Formula; Space group; Case; measured; Method; Result
Pb₂Pd; I4/mcm, no. 140; +0.5% (001) biaxial strain; -; PBE; "density of states within about 0.2 eV of the Fermi energy 0.514 states/eV per atom; strain energy per atom 0.369 meV atom⁻¹; mean in-plane stress (negative in compression) 0.495 GPa"
ZrN; P6₃/mmc, no. 194; fixed NbN cell; unstrained ZrN (Fm-3m): band gap 0 eV (a metal, no gap); PW91; computed band gap 0.00 eV
In₃Cu; R3̄m, no. 166; -; -; PBE; atomic volume 23.4 Å^3/atom
HgCd₂S₂Se; P3m1, no. 156; -; -; LDA; atomic volume 25.1 Å^3/atom
scheelite CeGeO₄; -; -; -; HSE03; computed minimum vertical band gap 3.076 eV
Ti₃SrBa₂O₉; Cmmm, no. 65; -; -; r2SCAN; m_e* 0.63 m_0
Nb₂CAs MAX phase; -; -; -; LDA; density of states within about 0.2 eV of the Fermi energy 0.355 states/eV per atom
ZrSrO₃; Amm2, no. 38; -; -; HSE06@PBE; computed band gap 5.39 eV
PbCdS2; R-3m; -; -; PET-OMAD-S (machine-learned potential); B_0 68 GPa
Cd₆SeSTe₄; P3, no. 143; -1.2% strain applied along the [11̄00] axis; -; GLLB-SC; computed minimum vertical band gap 0.978 eV
CdZn4S5; P3m1; +2% biaxial strain in the (0001) plane; -; PBEsol; atomic volume 20.8 Å^3/atom
ordered W₀.₅Mo₀.₅Te₂; P6̄m2, no. 187; -; -; LDA (VWN); m_e* 0.47 m_0